## TaN (I41md), -0.5% biaxial strain in the (110) plane
r2SCAN results
strain normal to the (110) plane: 0.254 %

## matlockite-type BaFCl (P4/nmm), +0.8% biaxial strain in the (001) plane
PBE results
energy relative to the unstrained cell: 0.368 meV/atom
mean in-plane stress, positive in tension: 0.421 GPa

## Na4LiF5 (R-3m), -0.5% uniaxial strain along [0001]
SevenNet-l3i5 (machine-learned potential) results
energy relative to the unstrained cell: 0.071 meV/atom
uniaxial stress, positive in tension: -0.368 GPa

## CrTaO4 (I41md), +0.8% biaxial strain in the (110) plane
PBEsol results
remark: doubtful
electron effective mass: 1.71 electron masses

## CsRbPtI6 (F-43m), -2.4% biaxial strain in the (111) plane, other dimensions held
LDA results
calculated smallest direct gap: 0.263 eV

## YGe2SbSe5 (P3m1)
HSE06 results
calculated smallest direct gap: 1.050 eV

## Sc2AsPO8 (I-4m2), -1.5% biaxial strain in the (001) plane
PBEsol results
hole mass (harmonic mean over directions): 2.631 m_e
energy relative to the unstrained cell: 4.340 meV/atom
mean in-plane stress, positive in tension: -4.089 GPa

## Al4HfZrC5 (R3m), -0.75% uniaxial strain along [11-20]
AM05 results
density of states within about 0.4 eV of the Fermi level: 0.158 states/eV per atom

## Ga (Im-3m)
r2SCAN results
density of states within about 0.2 eV of the Fermi level: 0.383 states/eV per atom
mean Fermi velocity: 17.48 10⁵ m/s
energy relative to the Cmce structure: 174.3 meV/atom

## BaMg2Bi2 (P-3m1)
r2SCAN+D3(BJ) results
volume: 34 Å³ per atom
lab value: volume 33.63 Å³/atom (diffraction)

## VPdGe (P4/nmm)
rSCAN results
remark: doubtful: it includes the strain energy of another functional's geometry
formation energy: -0.3 eV per atom

## NbMoAs4 (Cm)
r2SCAN results
formation energy: -0.4 eV per atom

## ScCd (Pm-3m), on the lattice of ScAg
PBEsol results
elastic constant C44: 81.24 GPa
Poisson's ratio (Hill average): 0.328

## Hg6SSe5 (P3m1)
r2SCAN results
bulk modulus: 51 GPa

## CdV2O6 (Fm-3m), at 20 GPa
MACE-MPA-0 (machine-learned potential) results
volume: 11 Å³ per atom
lab value: CdV2O6 (C2/m) at ambient pressure: volume 12.01 Å³/atom (diffraction)

## WTiO4 (P21/c), -1% uniaxial strain along [100]
PBE results
volume: 11 Å³ per atom

## Sc2AlN3 (R3)
PET-OMat-S+D3(BJ) (machine-learned potential) results
elastic constant C44: 127.3 GPa
Poisson's ratio (Hill average): 0.320
longitudinal speed of sound in a polycrystal: 8.073 km/s
transverse speed of sound in a polycrystal: 4.153 km/s
elastic Debye temperature: 600.6 K

## GeTiO4 (Cmmm)
PBEsol results
remark: without LO-TO splitting
highest zone-center phonon: 799 cm⁻¹

## ordered Ge0.5Sn2.5N4 (Pm)
SCAN results
electron effective mass: 0.14 electron masses

## ordered CrSe0.5Te0.5 (P4mm)
PBEsol results
magnetic moment: 0.2 μB per atom

## ScAs (P63/mmc), started as wurtzite
PBE results
density of states within about 0.2 eV of the Fermi level: 0.071 states/eV per atom

## wurtzite HgTe (P63mc)
PBEsol results
remark: without LO-TO splitting
highest zone-center phonon: 135 cm⁻¹
lab value: HgTe (zinc blende, F-43m): highest zone-centre phonon 116 cm⁻¹ (film, 1.5 K, resonant Raman scattering)

## WRuSi4 (C2/m)
LDA results
density: 8.494 g/cm³
mean distance to the nearest neighbour: 2.546 Å
lattice constant a: 8.287 Å
lattice constant b: 3.261 Å
lattice constant c: 6.188 Å
β of the conventional cell: 111.7 °

## WMoS2Se2, sheet
r2SCAN+D3(BJ)-ATM+SOC results
remark: doubtful
ionization energy: 5.4 eV

## W3VS7Se (P3m1), -2.4% biaxial strain in the (0001) plane
PBE+D3(BJ) results
magnetic moment: 0.0 μB per atom

## SnGe2S3 (Cm)
LDA results
lowest optical phonon at the zone centre (negative if imaginary): 71.48 cm⁻¹

## ordered Mo0.5W0.5S2 (Cm)
PBE+D3(BJ) results
mean distance from the Mo site to its 6 nearest neighbours: 2.404 Å

## ordered GaP0.25As0.25Sb0.5 (P1), P1 order with 54% unlike pairs
PBE results
calculated band gap: 0.0 eV

## ordered Cd0.5Hg0.5S (Pmn21)
PBEsol+D3 results
remark: without LO-TO splitting
highest zone-center phonon: 310 cm⁻¹

## TlSbPBr (R3m), +0.8% biaxial strain in the (0001) plane
PBEsol results
volume: 28 Å³ per atom

## pyrochlore Cd2Os2O7
WC results
density of states within about 0.4 eV of the Fermi level: 0.546 states/eV per atom

## SnSi5 (C2/m)
LDA results
lattice constant a: 13.11 Å
lattice constant b: 3.947 Å
lattice constant c: 11.19 Å
density: 3.288 g/cm³
mean distance to the nearest neighbour: 2.370 Å
β of the conventional cell: 115.3 °